Simulation summary

crystal  symmetry  case  method  remark  computed E$_{gap}$ [eV]  observed
Zn$_3$GeS$_2$Se$_2$  Cmmm, No. 65  -  HSE06 hybrid DFT  -  0.0  -
ZrNbIr10  C2/m  -  vdW-DF-cx  -  0.0  -
zinc sulfide (ZnS)  P6$_3$mc, No. 186  biaxially strained by +2% in the (0001) plane  HSE06@PBE  -  3.1  unstrained ZnS (zincblende, F-43m): band gap = 3.68 eV (300 K)
krypton (Kr)  Fm-3m, No. 225  external pressure of 6 GPa  TASK  -  11.4  Kr (solid, Fm-3m) at ambient pressure: band gap = 11.7 eV (20 K, optical absorption)
VCo5Ga6  Immm  +2% biaxial strain in the (010) plane  DFT (PBEsol)  -  0.0  -
TaPt$_2$S$_3$Se$_3$  Cm, No. 8  -  HSE06 hybrid DFT  -  0.0  -
NiAs-type BeTe  P63/mmc  -  N12  -  0.0  BeTe (zincblende, F-43m): band gap = 2.7 eV
ruthenium(III) iodide (RuI$_3$)  P6$_3$/mcm, No. 193  +3% shear, axes [0001] and [1-100]  DFT-LDA  -  0.0  -
BiGaCl$_6$  R-3, No. 148  using the BiAlCl$_6$ cell parameters  WC  -  2.5  -
Ir$_8$Ni$_3$  C2/m, No. 12  ε = +1.5% along [001], all other strain components zero  DFT (PBEsol)  -  0.0  -
MgCdZn$_4$Te$_6$  P3m1, No. 156  -  GW (G0W0@HSE06)  -  2.3  -
Ta6SiC2  P-6  -  HSE06 hybrid DFT  -  0.0  -
SrZrO3  Cmcm  at 5 GPa  revM11  -  10.9  -
Cr$_2$Pt$_9$Cu  P4/mmm, No. 123  -  PBEsol+DMFT  -  0.0  -
Sc$_5$GaN$_6$  C2/m, No. 12  -  r2SCAN meta-GGA  -  0.9  -
C$_5$H$_8$NO$_3$PS  P2$_1$/c, No. 14  external pressure of 3 GPa  r²SCAN+D4  -  2.8  -
Ag$_4$SnBi  F-43m, No. 216  -  WC  -  0.0  -
ZrCuGe  I4/mmm  -  HSE06 hybrid DFT  -  0.0  -
Ta$_8$Nb$_2$Pd  C2/m, No. 12  ε = +1.6% along [010], all other strain components zero  EV93  -  0.0  -
SnWO$_5$  C2, No. 5  -  evGW@r²SCAN  -  4.6  -
C4HP5  P21/c  -  HSE06+D3(BJ)  doubtful: a missing or small moment may come from starting with too little spin, or none  0.0  -
PdNb$_2$S$_6$  C2/m, No. 12  -1% strain applied along the [010] axis  rVV10  -  0.0  -
cotunnite hafnium oxide  -  biaxially strained by -3% in the (001) plane  WC  -  3.3  unstrained HfO2 (monoclinic, P21/c): band gap = 5.7 eV
InAl$_2$BN$_4$  P2/m, No. 10  -  HSE06 hybrid DFT  -  2.2  -